First-principles data

AlB$_3$As$_4$ in P$\bar{4}$3m; PET-OMat-S (machine-learned potential) (remark: without LO-TO splitting); top optical phonon: 622 cm⁻¹
Li2TaNbO6 in R3, +2% biaxial strain in the (0001) plane; DFT-PBE; lattice constant a: 5.293 Å; lattice constant c: 13.81 Å; density: 5.705 g/cm³; mean distance to the nearest neighbour: 1.958 Å; shortest distance from Nb to its first shell of neighbours: 1.905 Å; longest distance from Nb to its first shell of neighbours: 2.130 Å
KV$_2$O$_5$ in Pmmn; MACE-MPA-0 (machine-learned potential); volume: 15.9 Å³ per atom
layered hexagonal scandium mononitride; DFT-PBE (remark: doubtful); mean electronic relative permittivity: 8.149; long-wavelength refractive index (mean over directions): 2.855 [experiment: ScN (Fm-3m): electronic permittivity = 8.3 (film, spectroscopic ellipsometry), refractive index = 2.46]